DFT results

According to DFT-PBE, calcite-type aluminum orthoborate (space group R-3c) has a calculated minimum direct band gap of 6.037 eV. At the WC level, HfTi2WO8 (space group Imm2) (remark: doubtful: it includes the strain energy of another functional's geometry) shows a ΔEf of -3.0 eV per atom. At the DFT-PBE level, ordered Zr0.75Ti0.25O2 (space group Amm2) (-1.5% uniaxial strain along [100]) (remark: doubtful) shows a direction-averaged hole mass mh (harmonic mean) of 1.617 m₀. At the DFT (LDA) level, ordered Sn0.2Si0.8C (space group I-4m2) shows a calculated energy gap of 1.1 eV. At the rev-vdW-DF2 level, PbO (lead(II) oxide) (space group Fm-3m) shows a cell volume per atom of 18 Å³ per atom. Experiment gives PbO (P4/nmm) a volume of 19.67 Å³/atom (182 K, diffraction). At the LDA (VWN) level, NbSeTe (space group P3m1) shows a DOS within ~0.4 eV of EF of 0.757 states/eV per atom. According to SevenNet-l3i5 (machine-learned potential), In3As2Sb (space group Cm) has a ΔEf of -0.2 eV per atom. At the MACE-MPA-0 (machine-learned potential) level, SrZnH4 (space group P4/mmm) shows a cell volume per atom of 12 Å³ per atom.